First-principles data

Tl6SeI4 (P4/mnc); DFT (PBE); unit-cell parameter a: 9.565 Å; c: 9.982 Å; vs experiment: a = 9.18, c = 9.68 Å
CrS (C2/c); r2SCAN+D4; E_f: -0.93 eV per atom; vs experiment: formation enthalpy = -155.65 kJ/mol (monoclinic, 298 K)
monoclinic thallium gallium diselenide (C2/c); revTPSS; average volume per atom: 28.3 Å³ per atom; vs experiment: volume = 28.00 Å³/atom (diffraction)
MnP-type nickel monosilicide; DFT (r2SCAN); B0: 181 GPa; vs experiment: bulk modulus = 165 GPa (powder, 300 K, synchrotron X-ray diffraction in a diamond anvil cell)
cubic FeV2O4; r2SCAN0; theoretical band-gap energy: 3.28 eV
SbSBr (Pnma); vdW-DF-cx; theoretical band-gap energy: 1.62 eV; vs experiment: optical gap = 2.2 eV (approximate, light absorption)
NbSbO4 (Pna21); r2SCAN+rVV10, corrected for spin-orbit coupling; E_f: -2.34 eV per atom
PbBiO2Cl (Cmcm); vdW-DF3-opt2; average volume per atom: 19.6 Å³ per atom; vs experiment: volume = 19.49 Å³/atom (diffraction)